Compound & Space group & Case & Functional & Result & experiment \\
\hline
ZnNaP & P4/nmm, No. 129 & - & r²SCAN & high-frequency dielectric constant ε_∞ (r2SCAN) 7.87 & - \\
Hf2ZrSi2 & P4/mbm & (211) surface & r²SCAN & work function Φ 3.8 eV & - \\
PbLa2O2 & I4/mmm & - & r²SCAN & density ρ 7.06 g/cm^3; signed distance to the hull of all other phases (positive above) -48 meV per atom; E_coh 6.03 eV atom⁻¹; density of states at the Fermi level 0.29 per eV per atom & - \\
ZnZr8Hf2Sb5 & I422, No. 97 & face: (0 0 1) & GGA-PBEsol & area-averaged γ of the equilibrium crystal shape (ECS) 1.66 J m⁻²; Wulff area ratio A_{hkl}/A_total for the dominant form 29 %; flatness of the equilibrium crystal shape 1.07; elongation of the equilibrium crystal habit 1; Wadell sphericity of the Wulff polyhedron 0.98; energy of formation of a 5 nm nanocrystal -0.435 eV atom⁻¹ & - \\
AuLaO3 & C2/m, No. 12 & - & r²SCAN & bulk modulus B_0 118 GPa & - \\
NdP3O9 & C222_1, No. 20 & - & HSE & V/N 14 Å^3/atom & volume 13.35 Å³/atom (diffraction) \\
rock-salt CdS & Fm-3m & - & r2SCAN+rVV10 & ΔE_f -0.7 eV atom⁻¹ & CdS (greenockite, P63mc): formation enthalpy -161.9 kJ/mol (298.15 K) \\
Hf3Li4S8 & R-3m, No. 166 & - & HSE & calculated bandgap energy 2.1 eV & - \\
Ga8ZrC7 & R-3m, No. 166 & - & r²SCAN & calculated bandgap energy 0.0 eV & - \\
HgAg2SiSe4 & Pc, No. 7 & - & r2SCAN+rVV10 & ΔE_f -0.3 eV atom⁻¹ & - \\
AlZn3Zr2 & Pmm2, No. 25 & (100) slab & r²SCAN & surface energy per unit area 1.8 J m⁻² & - \\
TiScGe & I4/mmm, No. 139 & - & r²SCAN & modulus of rigidity 61 GPa; modulus of elasticity in tension 153 GPa & - \\